First-principles data

Al3GaP2Sb2 [Pm] | hybrid DFT (HSE06) | density 3.865 g/cm^3 | mean nearest-neighbour distance 2.449 Å | a 6.737 Å | lattice parameter b 4.095 Å | c-axis length 7.103 Å | lattice angle β of the conventional cell 90.08 °
Mg2SiSe4 [Fd-3m] | DFT (PBEsol) | ΔH_f -0.78 eV per atom
Hf2TiSiC4 [P3m1] | hybrid DFT (HSE06) | calculated E_gap 1.58 eV
CdZnS2 [P-4m2], at a pressure of 1 GPa | DFT (PBEsol) | calculated E_gap 1.39 eV
Zr2Ti2SnSb [I4mm], fixed Zr2Ti2BiSb cell | DFT (r2SCAN) | D(E) averaged from about 0.2 eV below to about 0.2 eV above E_F 0.794 states/eV per atom
Ca2SCl2 [P-3m1] | RPA@r2SCAN | ΔH_f -2.62 eV per atom
Sb2O5 [C2/c] | hybrid DFT (HSE06) | atomic volume 11.5 A^3/atom [experimental value: volume = 11.37 Å³/atom (diffraction)]
Mn2VAl3 [P4/mmm] | DFT (PBEsol) | density 5.062 g/cm^3 | mean nearest-neighbour distance 2.608 Å | a 2.686 Å | c-axis length 10.99 Å | average nearest-neighbor distance at the 8-coordinate V site 2.710 Å
PbO2 [Pnma] | OFR2 | calculated E_gap 0.00 eV [experimental value: PbO2 (β, P42/mnm): optical gap = 1.7 eV]
SrAuZnGa [R3m] | hybrid DFT (HSE06) | calculated E_gap 0.00 eV
3R-TaS2 [R3m], -3% uniaxial strain along [0001], other dimensions held | r2SCAN+D3(BJ) (remark: without LO-TO splitting) | highest phonon wavenumber at q = 0 (without LO–TO splitting) 413 cm^-1 [experimental value: unstrained TaS2 (2H, P63/mmc): highest zone-centre phonon = 400 cm⁻¹ (Raman spectroscopy)]
Ba2CuO2F [R-3m], -1% biaxial strain in the (0001) plane | r2SCAN+D3(BJ)-ATM | atomic volume 21.2 A^3/atom
ZrMoC [P31m] | DFT (r2SCAN) (remark: doubtful) | phonon contribution to the basal-plane electrical resistivity at 300 K 106.8 μΩ cm | c-axis electron-phonon resistivity at 300 K 114.0 μΩ cm | λ_ep 0.350 | electronic mean free path ℓ at 300 K 3.263 nm
Sn3S5Se [Cm] | PET-MAD-S 1.6+D3(BJ) (machine-learned potential) (remark: without LO-TO splitting) | highest phonon wavenumber at q = 0 (without LO–TO splitting) 342 cm^-1
In2B3N5 [I-4m2] | DFT (PBEsol) (remark: doubtful) | directionally averaged hole effective mass (harmonic mean) 0.405 m₀
InGaAl2N3As [Pm] | DFT (LDA) | atomic volume 14.0 A^3/atom
Ti2MoB2 [P4/mbm] | r2SCAN+SOC | D(E) averaged from about 0.2 eV below to about 0.2 eV above E_F 0.466 states/eV per atom
Fe4CoGa [P4/mmm] | PBEsol+SOC | net magnetization 1.83 Bohr magnetons per atom
Cu2SiSeTe2 [Cmc21] | DFT (PBEsol) | incompressibility 65 GPa
TiAl2Si [I-4m2] | DFT (r2SCAN) (remark: doubtful) | phonon contribution to the basal-plane electrical resistivity at 300 K 27.78 μΩ cm | c-axis electron-phonon resistivity at 300 K 65.11 μΩ cm | λ_ep 0.123 | electronic mean free path ℓ at 300 K 18.31 nm
NbRu2Pt [P4/mmm] | DFT (PBEsol) | lowest optical phonon frequency at Γ (imaginary shown as negative) 133.1 cm^-1 | phonon contribution to the basal-plane electrical resistivity at 300 K 11.44 μΩ cm | c-axis electron-phonon resistivity at 300 K 13.37 μΩ cm | λ_ep 0.441 | electronic mean free path ℓ at 300 K 8.681 nm
Na2CaHfTe4 [P2/m], at 4 GPa | mBJ | calculated E_gap 0.57 eV
Mg2VAs3 [Cmc21] | PET-OMAD-S (machine-learned potential) | Debye temperature from elastic constants 164.5 K
TiPtS3Se [P3m1], biaxially strained by +0.8% in the (0001) plane | HISS+SOC | calculated minimum vertical band gap 0.927 eV